DFT results

At the r2SCAN meta-GGA level, fcc Ir in Fm-3m (-1.5% biaxial strain in the (001) plane) shows a phonon resistivity ρph perpendicular to c at T = 300 K of 4.401 μΩ cm, a c-axis electron-phonon resistivity at 300 K of 4.229 μΩ cm, an electron-phonon mass enhancement parameter λ of 0.412 and a mean free path le of conduction electrons at 300 K of 9.118 nm. When unstrained Ir (Fm-3m) is measured, the resistivity is 5.3 μΩ cm (298 K, near room temperature) and the electron–phonon coupling constant is 0.34 (by McMillan's formula). When unstrained Ir (fcc, Fm-3m) is measured, the resistivity is 5.3 μΩ cm (273 K).

According to DFT (PBEsol), rock-salt ScAs in Fm-3m (+1% biaxial strain in the (001) plane) has a phonon resistivity ρph perpendicular to c at T = 300 K of 15.60 μΩ cm, a c-axis electron-phonon resistivity at 300 K of 14.38 μΩ cm, an electron-phonon mass enhancement parameter λ of 0.120 and a mean free path le of conduction electrons at 300 K of 26.64 nm. Experimentally, unstrained ScAs (Fm-3m) has a resistivity of 219 μΩ cm (powder, 300 K, four-lead).

At the DFT (PBEsol) level, CsCl-type TiRu (+1% biaxial strain in (001), no Poisson relaxation) shows a phonon resistivity ρph perpendicular to c at T = 300 K of 5.564 μΩ cm, a c-axis electron-phonon resistivity at 300 K of 5.522 μΩ cm, an electron-phonon mass enhancement parameter λ of 0.141 and a mean free path le of conduction electrons at 300 K of 32.92 nm.

According to r2SCAN meta-GGA, CaF2-type NiSi2 (-0.75% strain applied along the [001] axis) has a phonon resistivity ρph perpendicular to c at T = 300 K of 11.44 μΩ cm, a c-axis electron-phonon resistivity at 300 K of 11.88 μΩ cm, an electron-phonon mass enhancement parameter λ of 0.269 and a mean free path le of conduction electrons at 300 K of 14.17 nm. In experiments on unstrained NiSi2 (Fm-3m), the resistivity is 50 μΩ cm (approximate value, silicide formed at 750 C) and the resistivity is 50 μΩ cm (approximate).